Calculated properties

| formula | symmetry | functional | result | measured |
|---|---|---|---|---|
| D019 MoRh3 | P63/mmc | PBE | average volume per atom 14.3 Å^3/atom | volume 14.02 Å³/atom (diffraction) |
| SnRbI₃ | Pnma | r2SCAN | formation enthalpy -1.02 eV per atom | - |
| PdCs₂ | P6₃/mmc | PBE | total magnetic moment per atom 0.00 μB per atom | - |
| LiNb₂O₆H | Pmn2₁ | r²SCAN+rVV10 | calculated smallest valence-to-conduction band separation at the same k-point 3.26 eV | - |
| SnLi₄S₄ | I4₁/amd | HSE06 | calculated electronic band gap 2.60 eV | SnLi4S4 (orthorhombic, Pnma): band gap 3.54 eV |
| SnFeF₅ | I4 | r2SCAN | total magnetic moment per atom 0.00 μB per atom | - |
| U₂PbO₄Cl₄ | C2/m | r²SCAN+rVV10 | formation enthalpy -2.63 eV per atom | - |
| NbAgLu₂O₆ | Pnnm | r2SCAN | calculated electronic band gap 2.67 eV | - |
| CuMn₃K₂P₃ | Ama2 | r2SCAN | formation enthalpy -0.56 eV per atom | - |
| Zr₃CuS₆ | Cm | r2SCAN | mass per unit volume 4.23 g/cm³; cohesive energy E_c 5.45 eV per atom; DOS at E_F 0.352 per eV per atom | - |
| BaAgAs | P63/mmc | a fit to the RPA's screening (on r²SCAN's bands) | screening parameter 1.21 Å⁻¹ | - |
| BiCaLi | Pnma | r²SCAN+rVV10 | shear modulus G 27 GPa; modulus of elasticity 65 GPa | - |